| Formula | Symmetry | Functional | Result | experiment |
|---|---|---|---|---|
| Bi1 La1 Pd1 S5 | Pc, No. 7 | r2SCAN+rVV10 | formation energy -1.03 eV per atom | - |
| Au4 V1 | I4/m, No. 87 | r2SCAN | largest atomic moment 2.39 μB; magnetisation 0.00 T; size of the spin polarisation at Fermi level 0.00 %; lead of parallel spins over the best other order -80 meV per magnetic atom | ordered moment 1 μB (for V, pulsed-field magnetization), saturation moment per atom 0.2 μB (approximate, one of several experimental values) |
| Fe4 Mg1 O5 | P$\bar{1}$, No. 2 | r2SCAN+U | calculated least direct gap 2.02 eV | - |
| Al4 As11 Fe4 Li8 P1 Sr4 | Cmm2, No. 35 | r2SCAN | largest atomic moment 2.78 μB; magnetisation 0.00 T; size of the spin polarisation at Fermi level 0.00 %; lead of parallel spins over the best other order -308 meV per magnetic atom | - |